DFT results

| Formula | Space group | Case | lab value | Method | Remark | Maximum zone-center phonon frequency (no LO-TO splitting) [cm^-1] |
|---|---|---|---|---|---|---|
| monoclinic I2 Nb1 O1 | C2, No. 5 | ε_[001] = -1%, uniaxial | unstrained I2 Nb1 O1 (C2): highest zone-centre phonon = 612 cm⁻¹ (Raman) | r²SCAN+rVV10 | without LO-TO splitting | 463 |
| trigonal Ge1 Si2 | P-3m1, No. 164 | ε_[1-100] = +2.4%, uniaxial | - | Tersoff (force field) | without LO-TO splitting | 514 |
| AlN | Fm-3m | - | AlN (F-43m): highest zone-centre phonon = 646 cm⁻¹ (film, infrared spectroscopic ellipsometry) | RPBE | without LO-TO splitting | 441 |
| hexagonal Br1 N1 Ti2 | P-6m2, No. 187 | ε_biax = -2% in the (0001) plane | - | PET-OMat-S (machine-learned potential) | without LO-TO splitting | 463 |
| Co2NiAl6 | P-3m1 | - | - | DFT (LDA) | without LO-TO splitting | 341 |
| orthorhombic ordered AlP0.5As0.25Sb0.25 | Pmm2, No. 25 | - | - | SevenNet-l3i5 (machine-learned potential) | without LO-TO splitting | 375 |
| trigonal C3 Ge3 Pb4 Zr2 | P3m1, No. 156 | - | - | PET-MAD-S 1.6 (machine-learned potential) | doubtful: it relaxed to a cell whose proportions differ from the given one's by over 8%; without LO-TO splitting | 629 |
| SnGeHfZrO6 | R3m | - | - | MACE-MPA-0 (machine-learned potential) | without LO-TO splitting | 741 |